According to RPBE, Sr2NbTiO6 (space group P4/mmm) has a volume of 13.1 Å³/atom.
At the r²SCAN+D3(BJ) level, WSTe (space group Pm, no. 6) (uniaxially strained by -3% along [010]) shows a volume of 22.0 Å³/atom.
Measurements on unstrained TlCl (Pm-3m) find a volume of 29.68 Å³/atom (diffraction). At the PET-OMAD-S (machine-learned potential) level, TlCl (space group Fm-3m, no. 225) (uniaxially strained by +1.5% along [001]) shows a volume of 32.0 Å³/atom.
In the lab, unstrained InSb (F-43m) shows a volume of 33.85 Å³/atom (diffraction). According to DFT (LDA), wurtzite InSb (space group P6_3mc, no. 186) (uniaxially strained by +1.5% along [1-100]) has a volume of 34.0 Å³/atom.
According to MACE-MPA-0 (machine-learned potential), ZnIn2GeO6 (space group P-6m2, no. 187) (pressure: 16 GPa) has a volume of 11.3 Å³/atom.
In the lab, CsPbI2Br (P21/m) shows a volume of 48.16 Å³/atom (295 K, diffraction). According to DFT-PBEsol, CsPbI2Br (space group P4/mmm, no. 123) has a volume of 46.0 Å³/atom.
According to DFT-PBEsol, TaW6Mo (space group P2/m, no. 10) (-1% (001) biaxial strain) has a volume of 15.7 Å³/atom.
Experimentally, unstrained CsO2 (I4/mmm) has a volume of 24.55 Å³/atom (diffraction). At the rVV10 level, tetragonal CsO2 (-3.6% (001) biaxial strain) shows a volume of 21.1 Å³/atom.
Experiment gives unstrained Mg2As2O7 (C2/m) a volume of 11.77 Å³/atom (diffraction). At the DFT-r2SCAN level, thortveitite-type Mg2As2O7 (uniaxially strained by -1% along [100]) shows a volume of 11.7 Å³/atom.
According to DFT-PBE, CaSrHf2O6 (space group Amm2) has a volume of 13.6 Å³/atom.
According to PET-MAD-S 1.6+D3(BJ) (machine-learned potential), AlBNP (space group P-6m2) has a volume of 15.9 Å³/atom.
In the lab, Cs3ZnCl5 (I4/mcm) shows a volume of 34.39 Å³/atom (292 K, diffraction). According to MACE-MPA-0+D3(BJ) (machine-learned potential), Cs3ZnCl5 (space group I4/mcm, no. 140) has a volume of 34.6 Å³/atom.